Simulation summary

With BLYP, we obtain for ScRhNiIn (F-43m) a density of states within about 0.2 eV of the Fermi energy of 0.813 states/eV per atom and a mean Fermi speed of 4.018 10⁵ m/s.
Calculations on Ca3AlN3 (P4/mmm) with rSCAN yield a density of states within about 0.2 eV of the Fermi energy of 0.257 states/eV per atom.
With DFT (LDA), we obtain for TaWS3Se (P3m1) a density of states within about 0.2 eV of the Fermi energy of 0.440 states/eV per atom.
Calculations on NiCu3Ag2 (P-3m1) (+1% [0001] uniaxial strain) with r2SCAN+SOC yield a density of states within about 0.2 eV of the Fermi energy of 0.450 states/eV per atom, a strain-induced change in total energy of 0.826 meV/atom and a uniaxial stress (tension positive) of 1.650 GPa.
With DFT (PBEsol), we obtain for CaCr2As2 (P-3m1) (remark: not the ground state) a density of states within about 0.2 eV of the Fermi energy of 0.756 states/eV per atom, a spin polarization near EF of -5.67 %, a Voigt–Reuss–Hill shear modulus of 34.29 GPa, a polycrystalline Young's modulus (Hill) of 85.73 GPa, an elastic stiffness coefficient c11 of 90.86 GPa and an elastic stiffness coefficient c12 of 34.37 GPa.
Calculations on HfSi (hafnium monosilicide) (P63/mmc) with r2SCAN-L yield a density of states within about 0.2 eV of the Fermi energy of 0.167 states/eV per atom.
With hybrid DFT (HSE06), we obtain for Fe3N (triiron nitride) (P6322) a density of states within about 0.2 eV of the Fermi energy of 0.280 states/eV per atom, a spin polarization near EF of -46.21 % and a largest atomic spin magnetic moment of 3.271 μB. Measurements on it find an ordered moment of 2 μB (powder, for Fe, SQUID magnetometry).
With DFT (PBEsol), we obtain for TaTiGe (P-62m) (fixed ZrTiGe cell) (remark: doubtful: the average over energy may be far from the value at the Fermi level itself, and can even change the other way) a density of states within about 0.2 eV of the Fermi energy of 0.834 states/eV per atom.